First-principles data

Within r2SCAN, CuNi3Rh2 [Cmmm] is found to have an atomic volume of 12.0 Å3/atom. Within GAM, Sr2ZnO2ClBr [I4mm] is found to have a lowest Γ-point phonon frequency excluding acoustic modes (imaginary reported as negative) of 69.49 cm-1, a mean high-frequency relative permittivity of 3.633, a n∞ (orientational average) of 1.906 and an optical birefringence (extraordinary minus ordinary) of -0.025. Within PBEsol, MgP2Sr2 [Cmc2_1] is found to have a CBM effective mass of 0.36 m_0. Within PBEsol, AlLa2Si2 [Immm] is found to have an atomic volume of 22.7 Å3/atom. In the lab, Te2W (1T' monolayer, Pmn21) shows a band gap of 0.06 eV (monolayer, film, doped, ARPES). 2H-Te2W [P6_3/mmc] (under uniaxial strain of -1% in the [0001] direction) was studied in rev-vdW-DF2, where its calculated E_gap equals 0.77 eV. Within PET-OMAD-S (machine-learned potential), La2PSe [R-3m] is found to have a formation energy per atom of -1.73 eV atom⁻¹. Au2Ni2SnSb [I4mm] was studied in LAK (remark: doubtful: it includes the strain energy of another functional's geometry), where its formation energy per atom equals 0.06 eV atom⁻¹. Measurements on unstrained Pt (Fm-3m) find a volume of 15.08 Å³/atom (diffraction). Pt (under uniaxial strain of +2% in the [001] direction) was studied in SCAN, where its atomic volume equals 14.8 Å3/atom. Within r2SCAN, AlCLuO [P6_3mc] is found to have a ρ of 7.516 g cm⁻³, an average nearest-neighbor distance ⟨dNN⟩ of 1.982 Å, a lattice constant a of 3.362 Å, a lattice constant c of 10.38 Å and an average distance from the Lu site to its 6 nearest neighbors of 2.349 Å. Within PBEsol, BaGa2GeMn [P4/mmm] is found to have a formation energy per atom of -0.39 eV atom⁻¹. Se3Te2Zn5 [Imm2] was studied in HSE06, where its atomic volume equals 25.4 Å3/atom. Within rMS-RPBEl, CuPdSc2 [P4/mmm] is found to have a density of electronic states g(E) within roughly 0.2 eV on either side of the Fermi level of 0.724 states/eV per atom and a Fermi-surface average of vF of 5.177 10⁵ m/s. C3Ge2PbSi4 [Cm] was studied in PET-OMAD-S (machine-learned potential), where its lowest Γ-point phonon frequency excluding acoustic modes (imaginary reported as negative) equals 73.82 cm-1. AgBiBr6Li2 [R3] (ε_biax = +3% in the (0001) plane, all other strains zero) was studied in r2SCAN, where its energy difference ΔE with respect to the unstrained lattice equals 8.187 meV/atom and its average in-plane stress (σxx + σyy)/2 (tensile > 0) equals 1.463 GPa. GeSi5 [P3m1] (ε_biax = -2.25% in the (0001) plane, all other strains zero) was studied in r2SCAN, where its average nearest-neighbor distance ⟨dNN⟩ equals 2.328 Å, its minimum first-shell coordination distance d_min of Si equals 2.323 Å and its d_max from Si to its first coordination shell equals 2.380 Å. Within HSE12s, Ge3Si5 [R3m] (under uniaxial strain of -0.8% in the [0001] direction) is found to have a lowest Γ-point phonon frequency excluding acoustic modes (imaginary reported as negative) of 65.81 cm-1. In the lab, BaNb2O6 (P21/c) shows a volume of 13.86 Å³/atom (diffraction). Within TM, BaNb2O6 [P4/mmm] is found to have an atomic volume of 14.2 Å3/atom. delta′-NTi2 [I4_1/amd] (biaxial ε∥ = -1%, (100) plane) was studied in r2SCAN, where its density of electronic states g(E) within roughly 0.2 eV on either side of the Fermi level equals 0.427 states/eV per atom, its energy difference ΔE with respect to the unstrained lattice equals 3.044 meV/atom and its average in-plane stress (σxx + σyy)/2 (tensile > 0) equals -3.943 GPa. MgO2Sr [P4/nmm] was studied in HSE06, where its calculated E_gap equals 4.75 eV. Within HSE06, Zr3TeSe2 [R32] is found to have a S-wave velocity of the polycrystalline material of 3.165 km/s and a Debye temperature derived from elastic moduli of 378.1 K. Within r2SCAN, InSn [P6_3/mmc] is found to have a lowest Γ-point phonon frequency excluding acoustic modes (imaginary reported as negative) of 73.98 cm-1. FeMn3Rh2 [P4/mmm] was studied in PBEsol, where its atomic volume equals 12.4 Å3/atom. Hg3Mg2Se8Zn3 [P3m1] (keeping the Mg2Hg3Zn3S8 lattice) was studied in HSE06, where its calculated smallest valence-to-conduction band gap at the same k-point equals 1.083 eV. Ru2VZn [P4/mmm] was studied in LDA (remark: doubtful: it includes the strain energy of another functional's geometry), where its formation energy per atom equals -0.19 eV atom⁻¹. Within r2SCAN+SOC, As4BePb2Zn [I-42m] (remark: doubtful: it includes the strain energy of another functional's geometry) is found to have a formation energy per atom of -0.10 eV atom⁻¹. Within optB88-vdW, At2Cd [R-3m] is found to have a lowest Γ-point phonon frequency excluding acoustic modes (imaginary reported as negative) of 36.56 cm-1. Within PBEsol, Al4Rh2Ru [Cmmm] is found to have a bulk modulus B0 of 175 GPa. BaCu2 [P6/mmm] was studied in LDA, where its lowest Γ-point phonon frequency excluding acoustic modes (imaginary reported as negative) equals 104.4 cm-1. Within HSE06, CGaNb2 MAX phase (biaxial ε∥ = +2.4%, (10-10) plane) is found to have a lowest Γ-point phonon frequency excluding acoustic modes (imaginary reported as negative) of 75.93 cm-1. When CoSn (P6/mmm) is measured, the band gap is 0 eV (metallic, no gap). CoSn [P6_3/mmc] was studied in PBEsol+DMFT, where its calculated E_gap equals 0.00 eV. Within PBEsol, Cd3Mg3S2Se4 [P3m1] is found to have a Debye temperature derived from elastic moduli of 216.4 K. Within B3LYP, CoKO2 [P4/nmm] (biaxial ε∥ = -1%, (001) plane) (remark: not the ground state) is found to have a max. atomic spin moment ms of 2.878 μ_B, an energy difference ΔE with respect to the unstrained lattice of 1.639 meV/atom and an average in-plane stress (σxx + σyy)/2 (tensile > 0) of -1.782 GPa.